## PdPtCoSi3 (P4mm)
DFT (r2SCAN) results
unit-cell parameter a: 2.896 angstrom
lattice parameter c: 9.210 angstrom
mass density: 9.560 g/cm³
mean nearest-neighbor separation: 2.516 angstrom
shortest Co–neighbor distance in the first coordination shell: 2.403 angstrom
distance from Co to its farthest first-shell neighbor: 2.414 angstrom

## PbSnMo6 (Pm-3)
DFT (r2SCAN) results
unit-cell parameter a: 5.129 angstrom
mass density: 11.10 g/cm³
mean nearest-neighbor separation: 2.609 angstrom
shortest Sn–neighbor distance in the first coordination shell: 2.858 angstrom
distance from Sn to its farthest first-shell neighbor: 2.858 angstrom

## Ni7Co2MoW2 (C2/m), -1.5% biaxial strain in the (010) plane
DFT (r2SCAN) results
unit-cell parameter a: 8.687 angstrom
b: 5.054 angstrom
lattice parameter c: 6.849 angstrom
mass density: 12.09 g/cm³
mean nearest-neighbor separation: 2.462 angstrom
shortest W–neighbor distance in the first coordination shell: 2.435 angstrom

## W6Mo2Nb2Ta (Cm), -2% biaxial strain in the (100) plane
DFT (r2SCAN) results
unit-cell parameter a: 16.54 angstrom
b: 3.124 angstrom
lattice parameter c: 7.020 angstrom
mass density: 15.72 g/cm³
mean nearest-neighbor separation: 2.705 angstrom
shortest Mo–neighbor distance in the first coordination shell: 2.692 angstrom

## Mo2NbS3Se3 (P3m1), +1% uniaxial strain along [1-100]
r²SCAN+D3(BJ) results
unit-cell parameter a: 3.312 angstrom
lattice parameter c: 18.71 angstrom
mass density: 5.811 g/cm³
mean nearest-neighbor separation: 2.467 angstrom
shortest S–neighbor distance in the first coordination shell: 2.420 angstrom
distance from S to its farthest first-shell neighbor: 2.450 angstrom

## Cu3MoTi3 (R3m), at 1.5 GPa
DFT (r2SCAN) results
unit-cell parameter a: 2.769 angstrom
lattice parameter c: 46.01 angstrom
mass density: 7.015 g/cm³
mean nearest-neighbor separation: 2.627 angstrom
shortest Cu–neighbor distance in the first coordination shell: 2.498 angstrom
distance from Cu to its farthest first-shell neighbor: 2.769 angstrom

## CV2 (P-3m1), -2.4% uniaxial strain along [0001]
DFT (r2SCAN) results
unit-cell parameter a: 2.890 angstrom
lattice parameter c: 4.394 angstrom
mass density: 5.952 g/cm³
mean nearest-neighbor separation: 2.012 angstrom
shortest C–neighbor distance in the first coordination shell: 2.012 angstrom
distance from C to its farthest first-shell neighbor: 2.012 angstrom
lab value: unstrained CV2 (Mo2C type, P-3m1): density = 5.75 g/cm³ (x-ray); unstrained CV2 (Mo2C type, pseudohexagonal, P-3m1): a = 2.906, c = 4.597 Å

## TiV4C5 (R-3m), at 1.5 GPa
DFT (r2SCAN) results
unit-cell parameter a: 2.950 angstrom
lattice parameter c: 36.14 angstrom
mass density: 5.700 g/cm³
mean nearest-neighbor separation: 2.075 angstrom
shortest Ti–neighbor distance in the first coordination shell: 2.126 angstrom
distance from Ti to its farthest first-shell neighbor: 2.126 angstrom

## Fe2Sr3Ge4O14 (C2)
PBE+U results
unit-cell parameter a: 14.73 angstrom
b: 8.197 angstrom
lattice parameter c: 5.245 angstrom
lattice parameter β (conventional cell): 92.00 deg

## PbPd7P2 (I4/mmm), +1.2% biaxial strain in the (001) plane
DFT (r2SCAN) results
unit-cell parameter a: 4.048 angstrom
lattice parameter c: 19.71 angstrom
mass density: 10.43 g/cm³
mean nearest-neighbor separation: 2.516 angstrom
shortest Pb–neighbor distance in the first coordination shell: 2.862 angstrom
distance from Pb to its farthest first-shell neighbor: 2.952 angstrom

## Ni2MgO3 (Immm)
hybrid DFT (HSE06) results
remark: not the ground state
unit-cell parameter a: 2.969 angstrom
b: 4.196 angstrom
lattice parameter c: 8.862 angstrom
mass density: 5.706 g/cm³
mean nearest-neighbor separation: 2.091 angstrom

## BiMgRbCl6 (P312), at 3 GPa
hybrid DFT (HSE06) results
unit-cell parameter a: 6.768 angstrom
lattice parameter c: 6.363 angstrom
mass density: 3.495 g/cm³
mean nearest-neighbor separation: 2.569 angstrom
shortest Mg–neighbor distance in the first coordination shell: 2.476 angstrom
distance from Mg to its farthest first-shell neighbor: 2.476 angstrom

## PbMgP2 (I-42d), +1.6% uniaxial strain along [001]
hybrid DFT (HSE06) results
unit-cell parameter a: 5.918 angstrom
lattice parameter c: 12.02 angstrom
mass density: 4.629 g/cm³
mean nearest-neighbor separation: 2.562 angstrom
shortest Pb–neighbor distance in the first coordination shell: 2.604 angstrom
distance from Pb to its farthest first-shell neighbor: 2.604 angstrom

## yuanjiangite (SnAu), +1.5% uniaxial strain along [0001]
DFT (r2SCAN) results
unit-cell parameter a: 4.342 angstrom
lattice parameter c: 5.668 angstrom
mass density: 11.33 g/cm³
mean nearest-neighbor separation: 2.857 angstrom
shortest Au–neighbor distance in the first coordination shell: 2.834 angstrom
distance from Au to its farthest first-shell neighbor: 2.880 angstrom
lab value: unstrained SnAu (NiAs type, P63/mmc): density = 11.6 g/cm³; unstrained SnAu (δ, P63/mmc): a = 4.323, c = 5.517 Å

## Mg2Ge5ZnO8 (P4mm)
r²SCAN+rVV10 results
unit-cell parameter a: 3.733 angstrom
mass density: 4.615 g/cm³
mean nearest-neighbor separation: 2.023 angstrom
shortest O–neighbor distance in the first coordination shell: 1.900 angstrom
distance from O to its farthest first-shell neighbor: 2.123 angstrom

## CoGa2O6 (Pnnm), spins ferromagnetic
DFT (r2SCAN) results
unit-cell parameter a: 4.496 angstrom
b: 4.946 angstrom
lattice parameter c: 8.239 angstrom
mass density: 5.337 g/cm³
mean nearest-neighbor separation: 1.851 angstrom

## C10H6Tl2F4N4 (C2/m), at 2 GPa
r²SCAN+D3(BJ) results
unit-cell parameter a: 9.799 angstrom
b: 8.771 angstrom
lattice parameter c: 6.654 angstrom
mass density: 3.874 g/cm³
mean nearest-neighbor separation: 1.375 angstrom
shortest N–neighbor distance in the first coordination shell: 1.327 angstrom

## pyrite-type zinc peroxide, +1.5% uniaxial strain along [111]
hybrid DFT (HSE06) results
unit-cell parameter a: 4.906 angstrom
mass density: 5.478 g/cm³
mean nearest-neighbor separation: 1.678 angstrom
shortest Zn–neighbor distance in the first coordination shell: 2.111 angstrom
distance from Zn to its farthest first-shell neighbor: 2.121 angstrom
⟨ε⊥⟩: -0.453 %
lab value: unstrained ZnO2 (Pa-3): density = 5.5 g/cm³; unstrained ZnO2 (cubic, Pa-3): a = 4.871 Å (X-ray diffraction)

## Rb2TiBrCl5 (I4mm), +0.75% uniaxial strain along [110]
hybrid DFT (HSE06) results
unit-cell parameter a: 7.255 angstrom
lattice parameter c: 10.24 angstrom
mass density: 2.933 g/cm³
mean nearest-neighbor separation: 2.642 angstrom
shortest Ti–neighbor distance in the first coordination shell: 2.331 angstrom
distance from Ti to its farthest first-shell neighbor: 2.531 angstrom

## RuO4 (ruthenium(VIII) oxide) (C2/c)
r²SCAN+D3(BJ) results
unit-cell parameter a: 9.143 angstrom
b: 4.307 angstrom
lattice parameter c: 8.270 angstrom
mass density: 3.767 g/cm³
lattice parameter β (conventional cell): 116.7 deg
lab value: density = 3.29 g/cm³ (monoclinic, relative density)

## Co3FeV2 (C2), +1.5% biaxial strain in the (001) plane
DFT (PBEsol) results
unit-cell parameter a: 4.352 angstrom
b: 7.708 angstrom
lattice parameter c: 4.233 angstrom
mass density: 8.274 g/cm³
mean nearest-neighbor separation: 2.443 angstrom
shortest Co–neighbor distance in the first coordination shell: 2.418 angstrom

## dry ice (carbon dioxide)
HSE06+D3 results
unit-cell parameter a: 5.681 angstrom
mass density: 1.595 g/cm³
mean nearest-neighbor separation: 1.162 angstrom
shortest distance between carbon and a neighbouring atom: 1.162 angstrom
lab value: a = 5.57 Å (cP12), density = 1.56 g/cm³ (cubic, 194 K)

## Sr4PBiO (I4mm)
hybrid DFT (HSE06) results
unit-cell parameter a: 4.886 angstrom
lattice parameter c: 17.26 angstrom
mass density: 4.889 g/cm³
mean nearest-neighbor separation: 2.754 angstrom

## GaAg2Ca3 (P4/mmm)
DFT (r2SCAN) results
unit-cell parameter a: 3.616 angstrom
lattice parameter c: 11.37 angstrom
mass density: 4.534 g/cm³
mean nearest-neighbor separation: 3.178 angstrom

## C10H12N2 (P21/c), at 1 GPa
r²SCAN+D3(BJ) results
unit-cell parameter a: 4.889 angstrom
b: 7.038 angstrom
lattice parameter c: 11.05 angstrom
mass density: 1.407 g/cm³
mean nearest-neighbor separation: 1.094 angstrom
shortest H–neighbor distance in the first coordination shell: 1.014 angstrom

## ZrPd2Cu (I4/mmm)
DFT (r2SCAN) results
unit-cell parameter a: 3.982 angstrom
lattice parameter c: 7.835 angstrom
mass density: 9.826 g/cm³
mean nearest-neighbor separation: 2.793 angstrom
shortest Zr–neighbor distance in the first coordination shell: 2.793 angstrom
distance from Zr to its farthest first-shell neighbor: 2.816 angstrom

## weberite-type NbLa3O7 (Pnma)
hybrid DFT (HSE06) results
unit-cell parameter a: 7.741 angstrom
b: 11.10 angstrom
lattice parameter c: 7.737 angstrom
mass density: 6.209 g/cm³
mean nearest-neighbor separation: 2.150 angstrom
lab value: a = 7.747, b = 11.149, c = 7.611 Å (diffraction, on the paper's own axes)

## C10H6Cl2N2S2 (P-1), at 2 GPa
HSE06+D3 results
unit-cell parameter a: 5.923 angstrom
b: 7.109 angstrom
lattice parameter c: 12.29 angstrom
mass density: 1.913 g/cm³
mean nearest-neighbor separation: 1.295 angstrom
shortest N–neighbor distance in the first coordination shell: 1.291 angstrom

## Sc2S3 (scandium sesquisulfide) (Fddd), at 1.5 GPa
hybrid DFT (HSE06) results
unit-cell parameter a: 7.352 angstrom
b: 10.33 angstrom
lattice parameter c: 21.94 angstrom
mass density: 2.967 g/cm³
mean nearest-neighbor separation: 2.547 angstrom
shortest Sc–neighbor distance in the first coordination shell: 2.544 angstrom
lab value: Sc2S3 (Fddd) at ambient pressure: density = 2.897 g/cm³ (directly measured density)

## A15 PtCr3
DFT (PBEsol) results
unit-cell parameter a: 4.613 angstrom
mass density: 11.88 g/cm³
mean nearest-neighbor separation: 2.374 angstrom
lab value: a = 4.706 Å (A15)

## NiSi (nickel monosilicide) (Pmmn)
DFT (r2SCAN) results
unit-cell parameter a: 2.968 angstrom
b: 3.267 angstrom
lattice parameter c: 4.668 angstrom
mass density: 6.368 g/cm³
mean nearest-neighbor separation: 2.333 angstrom
shortest Ni–neighbor distance in the first coordination shell: 2.333 angstrom
lab value: a = 3.027 Å (powder XRD, on the paper's own axes); NiSi (B31 (MnP type), Pnma): density = 5.86 g/cm³

## 3C-silicon carbide
DFT (PBEsol) results
unit-cell parameter a: 4.356 angstrom
mass density: 3.222 g/cm³
mean nearest-neighbor separation: 1.886 angstrom
shortest C–neighbor distance in the first coordination shell: 1.886 angstrom
distance from C to its farthest first-shell neighbor: 1.886 angstrom
lab value: a = 4.36 Å (β, cubic, 300 K), density = 3.21 g/cm³ (β, cubic, theoretical)